First-principles data

trigonal Sn₂TiS₆ [No. 164], at 3 gigapascals | r2SCAN+rVV10 | computed band-gap energy 0.40 eV
CsKSnN2 [P-4m2] | DFT (PBEsol) | theoretical density 4.157 g/cc | nearest-neighbor distance averaged over all atoms 2.578 angstrom | a-axis lattice constant 4.321 angstrom | unit cell dimension c 6.819 angstrom | mean distance d_avg of the 4 nearest atoms from the K site 2.437 angstrom
beta-FeB, ε_biax = -0.75% in the (001) plane | PET-OMat-S (machine-learned potential) | strain energy 1.256 meV/atom | half-trace of the in-plane stress tensor (compression negative) -3.401 GPa
PbAl2SnO6 [R32] | DFT (PBEsol) | mean atomic volume 10.6 Å3/atom
hexagonal ZnPt [No. 194] | DFT (PBEsol) (remark: doubtful) | density of states N(E) averaged over approximately EF ± 0.2 eV 0.264 states/eV per atom
rock-salt HfN | DFT (r2SCAN) | mean atomic volume 11.6 Å3/atom [expt.: volume 11.53 Å³/atom (diffraction)]
TaNbC2 [P-6] | PET-MAD-S 1.6 (machine-learned potential) | bulk modulus K 261 GPa
orthorhombic GaCoSr₂O₅ [No. 69] | PBE+U | ΔHf -2.42 eV/atom
monoclinic Ti₃NbSi₃Ge [No. 6] | PET-OMAD-S (machine-learned potential) | mean atomic volume 14.9 Å3/atom
monoclinic Ni₃NaO₂F₆ [No. 14] | PBE+U | a-axis lattice constant 5.558 angstrom | cell length b 4.766 angstrom | unit cell dimension c 10.67 angstrom | β (conventional cell) 97.10 °
tetragonal Co₂Zr₉P₄ [No. 127] | DFT (PBE) | magnetic moment 0.00 μB/atom
orthorhombic Zr₃CaBa₂O₉ [No. 65] | MACE-MPA-0 (machine-learned potential) | ΔHf -3.33 eV/atom